Simulation summary

[r2SCAN meta-GGA] (100)-oriented rutile-type O2Si surface, slab thickness = 12.6 Å: E_vac − E_CBM = 3.44 eV [experimental value: O2Si (amorphous): electron affinity 0.9 eV (300 K, approximate)]
[DFT (PBE)] (001)-oriented NiRuSi2 surface (P21), slab thickness = 4.6 Å (remark: doubtful: it includes the strain energy of another functional's geometry): E_surf = 1.74 J/m^2
[PET-OMAD-S (machine-learned potential)] Si2AsP, sheet: mixing enthalpy ΔH_mix with respect to SiP and SiAs in the same 2D structure = 2.902 meV per atom
[WC] CdF6HgRb2 (Fm-3m): calculated bandgap energy = 1.65 eV
[DFT (PBE)] IrCoSi4 (R-3m), (11-20) surface, 3.9 Å film (remark: doubtful: it includes the strain energy of another functional's geometry): E_surf = 1.39 J/m^2
[DFT (PBE)] In2GaAlAs3N (Pm): average N nearest-neighbor distance = 1.894 angstrom, average As nearest-neighbor distance = 2.465 angstrom
[HSE06@PBE] (001)-oriented Pb2SeTe surface (P-1), slab thickness = 21.8 Å: calculated bandgap energy = 0.87 eV [experimental value: bulk PbSe0.5Te0.5 (alloy, Fm-3m): band gap 0.3 eV (300 K, optical gap)]
[DFT (PBEsol)] Ga2Ta3 (P4/mbm): unit cell dimension a = 6.829 angstrom, lattice parameter c = 3.474 angstrom, ρ = 13.98 g/cc, mean nearest-neighbour (NN) spacing = 2.547 angstrom, minimum distance between any two atoms = 2.432 angstrom
[r2SCAN meta-GGA] GeSi4Sn3 (Pm-3m): calculated bandgap energy = 0.00 eV
[HSE06@PBE] (110)-oriented LaOS surface (Cmce), slab thickness = 8.2 Å: E_vac − E_CBM = 1.37 eV
[HSE06@PBE] LuORbS (R3m): calculated E_g (direct) = 3.146 eV
[DFT (PBEsol)] wurtzite InSb (P63mc), (10-10) surface, 11.9 Å film: ionization potential (IP) = 4.55 eV [experimental value: InSb (F-43m): ionisation energy 4.8 eV (sum of gap and electron affinity)]